Ga4Al4N7As (Cm), neutral N vacancy (site 2 of 7), 32-atom cell; HISS; density of states within about 0.4 eV of the Fermi level: 0.058 states/eV per atom
ZrTi2Nb3Ni9 (P1); MACE-MPA-0 (machine-learned potential); formation energy: -0.2 eV per atom
rhombohedral Zr3O (R-3c, rhombohedral); SevenNet-0 (machine-learned potential); volume: 18 Å³ per atom; vs experimental value: volume = 17.83 Å³/atom (diffraction)
tetragonal LaAl2Si2 (I4/mmm, tetragonal), neutral Si-on-Al antisite, 45 atoms per supercell; r2SCAN; mean outward shift of the defect site's first shell of neighbours: -0.045 Å; largest shift of a host atom: 0.061 Å
orthorhombic SnSi5 (Cmc2_1, orthorhombic), neutral Li interstitial, 36-atom supercell, Sn-rich conditions; r2SCAN; formation energy: -0.1 eV
KS (P-62m); TPSS; hole mass (harmonic mean over directions): 1.965 m_e
Pd8Sn (I4/mmm), (110) surface, 11.7 Å film; SevenNet-l3i5 (machine-learned potential); surface energy: 1.4 J/m²
tusionite (MnB2SnO6), Si substituting for B, 1 out of 8; LDA; net spin moment of the cell: 19.04 μB; largest spin moment on one atom: 4.424 μB